Simulation summary

Calculations on an isolated sheet of HfTaSe₄ (space group P2/m, #10) (layer count 1) with r2SCAN+D3(BJ)-ATM yield an energy of cleavage of 0.3 J m-2.
Calculations on an isolated sheet of TiBr₃ (space group P-1, #2) (thickness of 2 layers) with PBE+D3(BJ) yield an energy of cleavage of 0.3 J m-2.
With PBEsol, we obtain for a (10-10)-oriented wurtzite CdTe surface (slab thickness = 7.9 Å) an ionization energy of 5.3 eV. When CdTe (phase not stated) is measured, the ionisation energy is 5.78 eV (photothreshold).
Calculations on D022 NbAl₃ with PBE (remark: doubtful: it includes the strain energy of another functional's geometry) yield a formation energy per atom of -0.4 eV atom⁻¹.
With LDA, we obtain for Se_{Sb} in ordered AlSb₀.₂₅As₀.₇₅ (space group P-43m, #215) (substitution level 1/4) (remark: doubtful) a net spin magnetic moment per cell of 0.000 Bohr magnetons and a maximum site-projected spin moment of 0.000 Bohr magnetons.
With PBE, we obtain for a (010)-oriented AlGaPAs surface (space group Pmc2₁, #26) (slab thickness = 20.4 Å) an electron affinity (EA) of 4.0 eV.
Calculations on a neutral Se vacancy in zinc-blende BeSe (space group F-43m) (54-atom cell, Be-rich) with PBEsol yield an energy of formation of 3.2 eV.
Calculations on Ir3Pt (space group Pmmn) with PBEsol yield an average volume per atom of 14 Å³/atom.
With PBEsol, we obtain for Zr substituting for Ti (site 4 of 4) in Ti7CN6 (space group R-3m) (4.76% Zr) a density of electronic states g(E) within roughly 0.4 eV on either side of the Fermi level of 0.377 states/eV per atom.
Calculations on the (001) surface of YNbO4 (space group P2/c) (5.3 Å film) with PBEsol yield an ionization energy of 7.3 eV.
With r2SCAN, we obtain for a (10-10)-oriented slab of Al₅GaN₆ (approximately 9 Å in thickness, {11-20}-oriented in the parent hexagonal frame, indium in place of the outermost aluminum) an ionization energy of 5.2 eV.
Calculations on the (110) surface of Sc3InN4 (space group P4/mmm) (6.8 Å film) with LDA yield an ionization energy of 4.1 eV.
Calculations on a (10-10)-oriented Mg₂PtSi surface (space group P6₃/mmc, #194) (slab thickness = 7.4 Å) with PBEsol (remark: doubtful: the k-mesh, or the interpolation on it, may be too coarse) yield a density of electronic states g(E) within roughly 0.2 eV on either side of the Fermi level of 0.456 states/eV per atom.
With PBEsol, we obtain for a (110)-oriented CoNi₃B₂ surface (space group Fmm2, #42) (slab thickness = 5.4 Å) a density of electronic states g(E) within roughly 0.2 eV on either side of the Fermi level of 1.000 states/eV per atom, a spin polarisation near the Fermi level of -28.47 % and a maximum site-projected spin moment of 0.964 Bohr magnetons.
Calculations on a (11-20)-oriented Cs₂FI surface (space group R-3m, #166) (slab thickness = 7.2 Å) with PBE yield an ionization energy of 4.9 eV.
Calculations on an isolated sheet of HfZr₂Se₆ (space group P-31m, #162) (thickness of 2 layers) with PBE+D3(BJ) yield an average nearest-neighbor distance of 2.674 Å, a thickness between the outermost atoms of 9.261 Å and an avg. interlayer spacing of 6.072 Å.
With PBE, we obtain for ZnSnAs₂ (space group P3m1, #156) an a of 4.196 Å and a lattice parameter c of 6.909 Å.
With PBEsol, we obtain for Be_{B} in Ga₅BAs₆ (space group P3m1, #156) (substitution level 1/4) an a of 3.935 Å, a lattice parameter c of 19.32 Å, an average distance from the impurity site to its closest neighbour of 2.196 Å and a ΔV/V (per-atom volumes) of 0.488 %.
With vdW-DF-cx, we obtain for a neutral S vacancy (site 1 of 2) in NbS2Cl2 (space group C2/m) (30-atom cell, from the pure elements) (remark: doubtful: it includes the strain energy of another functional's geometry) an energy of formation of 1.1 eV.
Calculations on a (010)-oriented Pb₂SnS₃ surface (space group P2₁/m, #11) (slab thickness = 8.4 Å) with optB86b-vdW (remark: doubtful: it includes the strain energy of another functional's geometry) yield a surface formation energy of 0.4 J m-2.
With r2SCAN, we obtain for IrCoGeSi (space group P21) a computed energy gap of 0.0 eV.
Calculations on Er_{Hf} in ordered Ti₀.₅Hf₀.₅O₂ (space group F-43m, #216) (substitution level 1/4) with r2SCANh yield a computed E_gap (HOMO-LUMO) of 0.000 eV, a net spin magnetic moment per cell of 2.063 Bohr magnetons and a maximum site-projected spin moment of 2.964 Bohr magnetons.
Calculations on N_{O} (next to 1 Ge and 2 Si) in ordered Ge₀.₅Si₀.₅O₂ (space group Cmmm, #65) (substitution level 1/16) with PBEsol yield an a of 6.095 Å, a b-axis lattice constant of 6.155 Å, a lattice parameter c of 2.807 Å, an average distance from the dopant site to its 3 nearest neighbors of 1.868 Å and a ΔV/V (per-atom volumes) of 0.778 %.
With PBE, we obtain for P substituting for Se (next to 3 Pt) in SnPtSe4 (space group P-3m1) (1 in 16) (remark: doubtful: it includes the strain energy of another functional's geometry) an energy of substitution of 0.6 eV.
With r2SCAN, we obtain for SrPbZrTiO₆ (space group Pmm2, #25) a density of 6.516 g cm⁻³, an average nearest-neighbor distance of 2.065 Å, an a of 5.658 Å, a b-axis lattice constant of 5.679 Å, a lattice parameter c of 4.203 Å and an average bond length from Pb to its 4 closest atoms of 2.554 Å.
Calculations on a (11-20)-oriented MgGeN₂ surface (space group R3m, #160) (slab thickness = 9.6 Å) with PBEsol yield a surface formation energy of 1.2 J m-2.
Calculations on neutral Ti_{Pt} (next to 3 Ge, 1 Si and 4 Ti) in Ti₂Pt₂GeSi (space group R3m, #160) (supercell of 24 atoms) with PBE yield a net spin magnetic moment per cell of 3.999 Bohr magnetons and a maximum site-projected spin moment of 1.035 Bohr magnetons.
With PBE, we obtain for BeZnSe₂ (space group I-42d, #122) an a of 5.479 Å, a lattice parameter c of 10.79 Å, a density of 4.766 g cm⁻³, an average nearest-neighbor distance of 2.311 Å and a shortest interatomic distance d_min of 2.257 Å.
Calculations on grattarolaite (Fe₃PO₇) (space group R3m, #160) with PBE+U (remark: not the ground state) yield a maximum site-projected spin moment of 4.280 Bohr magnetons. As measured, Fe3PO7 (R3m) has an ordered moment of 4.3 μB (rhombohedral, non-centrosymmetric, powder, for Fe).
Calculations on HgZn₃S₂Te₂ (space group P1, #1) with MACE-MPA-0+D3(BJ) (machine-learned potential) yield an average volume per atom of 25 Å³/atom.
Calculations on neutral Te_{In} (5-fold site) in a sheet of In₂Al₂Se₃Te₃ (supercell of 20 atoms) with PBEsol (remark: doubtful) yield a net spin magnetic moment per cell of 0.333 Bohr magnetons and a maximum site-projected spin moment of 0.062 Bohr magnetons.
With PBE, we obtain for rocksalt PbTe (space group Fm-3m, #225) an a of 6.554 Å, a density of 7.898 g cm⁻³, an average nearest-neighbor distance of 3.277 Å and a shortest interatomic distance d_min of 3.277 Å. Experiment gives PbTe (Fm-3m) a = 6.462 Å (298 K) and a density of 8242 kg/m³ (cubic, 300 K).